Simulation summary

According to SevenNet-l3i5 (machine-learned potential), Fe5PtPd3Ni (P4mm, no. 99) (-1% biaxial strain in the (100) plane) has a volume of 13.5 Å³ per atom.
At the r2SCAN+D3(BJ) level, germanium(IV) fluoride (C2/c, no. 15) (+1% biaxial strain in the (010) plane) shows a volume of 14.1 Å³ per atom. In the lab, unstrained GeF4 (I-43m) shows a volume of 16.50 Å³/atom (diffraction).
At the SevenNet-0 (machine-learned potential) level, Sr3WS6 (C2/m, no. 12) shows a volume of 25.8 Å³ per atom.
According to PBEsol, AgAuGa2Te8 (P-1, no. 2) has a volume of 25.9 Å³ per atom.
According to PBEsol, tetragonal spinel ZnV2O4 (+1% biaxial strain in the (100) plane) has a volume of 10.4 Å³ per atom. When unstrained ZnV2O4 (Fd-3m) is measured, the volume is 10.62 Å³/atom (diffraction).
At the r2SCAN level, CuAg6Sb2 (P-62m) shows a volume of 19.7 Å³ per atom.
According to r2SCAN, Cd3BN3 (P4/mmm, no. 123) has a volume of 13.6 Å³ per atom.
At the PBEsol level, RhBiS (P213, no. 198) (at 3 GPa) shows a volume of 18.8 Å³ per atom.